compound, symmetry, system, theory, remark, result, experiment
titanium dioxide (TiO2), "Fd-3m, No. 227", -, PBEsol, -, volumetric mass density 1.826 g/cm^3; mean nearest-neighbor separation 1.807 Å; lattice constant a 8.344 Å; Ti-site bond length averaged over the 4 nearest neighbours 1.807 Å, TiO2 (phase not stated): density 4170 kg/m³ (rhombic form)
CH8N4O4S, P-1, at 1.5 GPa, r²SCAN+rVV10, -, V/N 7.9 A^3/atom, -
Cs2MgMnAg2S4, C222, -, r2SCAN, -, heat of formation -1.11 eV/atom, -
Br3MnTl, "Pm-3m, No. 221", lattice fixed to that of TlMnCl3, HSE06, -, net spin moment 0.00 μ_B/atom, -
Ba2MgAgAl4, C2/m, +1.6% uniaxial strain along [010], HSE06, -, V/N 28.8 A^3/atom, -
AlAs3In3N, "P3m1, No. 156", (0001) plane strained biaxially by +1.2%, r²SCAN+SOC, -, V/N 24.0 A^3/atom, -
S3SeZr2, "Fmm2, No. 42", under 4 GPa, r²SCAN+D3(BJ), -, density of electronic states g(E) within roughly 0.2 eV on either side of the Fermi level 0.354 states/eV per atom, -
Ba2CrO6U, "Fm-3m, No. 225", -, PBEsol, -, V/N 14.0 A^3/atom, -
Ge4S3Te, Amm2, -, r2SCAN, doubtful, lattice parameter c 8.486 Å, -
S6Se4Sn4Ta, "P3m1, No. 156", -, rVV10, -, heat of formation -0.49 eV/atom, -
Rb2SnPo2, Ibam, -, HSE06, -, calculated minimum vertical band gap 1.394 eV, -
PtS8TiZr2, "P2/m, No. 10", -, r²SCANh, -, calculated bandgap 1.29 eV, -
α-CF4, C2/c, -, HSE06+D3, -, calculated bandgap 11.81 eV, -
Ag4CdSc5, "P4/mmm, No. 123", -, OFR2, -, heat of formation -0.28 eV/atom, -
vanadium digermanide (VGe2), "I4/mmm, No. 139", -, OFR2, -, density of electronic states g(E) within roughly 0.2 eV on either side of the Fermi level 0.425 states/eV per atom; ⟨vF⟩ 4.933 10⁵ m/s, -
cesium copper tribromide (CsCuBr3), "I4/mmm, No. 139", +0.8% uniaxial deformation along [001], vdW-DF-C09, -, calculated bandgap 0.35 eV, "unstrained CsCuBr3 (orthorhombic, face-sharing octahedral dimers, C2221): band gap 1.8 eV (powder, 300 K, diffuse reflectance UV-Vis)"
CuInPd4, "Cmmm, No. 65", -, r2SCAN, -, volumetric mass density 11.07 g/cm^3; mean nearest-neighbor separation 2.696 Å; lattice constant a 4.086 Å; cell parameter along the b axis 10.89 Å; lattice parameter c 4.073 Å; Cu-site bond length averaged over the 12 nearest neighbours 2.761 Å, -
CsAgC2, P42/mmc, -, PBEsol, -, bulk elastic modulus 24 GPa, -
gadolinium orthogallate (GdGaO3), "Pm-3m, No. 221", -, TPSSh, -, imaginary refractive index (589 nm) 0.000, -
Nb4Pb4BiSb3, I4mm, -, PBEsol, -, V/N 23.0 A^3/atom, -
GaGeIn2Zn2, "P1, No. 1", (001) plane strained biaxially by +1.6%, HSE06, doubtful: this method may have relaxed the cell to another structure than the given one, density of electronic states g(E) within roughly 0.2 eV on either side of the Fermi level 0.319 states/eV per atom; E(ε) − E(0) 2.651 meV per atom; mean in-plane normal stress in the tension-positive convention 1.133 GPa, -
Al2As3In, "Cc, No. 9", -, mBJ, -, median photon energy of the optical transitions 4.664 eV, -
C14H12F12I2N2, "P-1, No. 2", under 4 GPa, HISS, doubtful, electron effective mass 6.89 m_e, -
NbGaF3, Pm-3m, -, PBEsol, doubtful: the cell is unstable against strain in DFT, c11 168.0 GPa; c12 63.15 GPa; c44 -34.88 GPa, -
S3Sc2Y, "P-3m1, No. 164", -, HSE06, doubtful: it includes the strain energy of another functional's geometry, heat of formation -2.05 eV/atom, -
In2TaZn, "P4/mmm, No. 123", -, MS2, -, calculated bandgap 0.00 eV, -
Ta3Ir4Co, P4/mmm, -, PBEsol, -, calculated bandgap 0.00 eV, -
Cd3HgS4, "R3m, No. 160", (11-20) plane strained biaxially by +3%, HSE06, -, calculated minimum vertical band gap 1.253 eV; median photon energy of the optical transitions 6.192 eV, -
CdF6MgRb2, "Fm-3m, No. 225", (001) plane strained biaxially by +1%, HSE06, -, calculated bandgap 7.18 eV, -
Hf3In, "P63/mmc, No. 194", -, BLYP, -, density of electronic states g(E) within roughly 0.2 eV on either side of the Fermi level 0.856 states/eV per atom, -
CoIrGe2, P21, -, MACE-MPA-0 (machine-learned potential), -, heat of formation -0.19 eV/atom, -
RhSi2V5, "P-4m2, No. 115", -, LDA, -, density of electronic states g(E) within roughly 0.2 eV on either side of the Fermi level 0.706 states/eV per atom, -